At the HSE06 level, thortveitite-type V2Mn2O7 (ε_biax = -2.4% in the (001) plane) shows a cell parameter a of 6.595 Å, a b of 8.516 Å, a unit cell dimension c of 5.037 Å, a mass per unit volume of 3.896 g/cm^3, a mean nearest-neighbor separation of 1.770 Å and a shortest Mn–neighbor distance in the first coordination shell of 2.096 Å. When V2Mn2O7 (beta, monoclinic, C2/m) is measured, a = 6.713, b = 8.725, c = 4.969 Å (diffraction, on the paper's own axes). When unstrained V2Mn2O7 (thortveitite type, C2/m) is measured, the density is 3.79 g/cm³ (pycnometry).
According to r2SCAN+D3(BJ), AgSb2F12 (P-1, no. 2) (ε_biax = -0.8% in the (001) plane) has a cell parameter a of 5.035 Å, a b of 5.381 Å, a unit cell dimension c of 8.645 Å, a mass per unit volume of 4.607 g/cm^3, a mean nearest-neighbor separation of 1.912 Å and a shortest Ag–neighbor distance in the first coordination shell of 2.115 Å. In the lab, AgSb2F12 (P-1) shows a = 5.224, b = 5.467, c = 8.779 Å (single crystal, single-crystal X-ray diffraction, on the paper's own axes).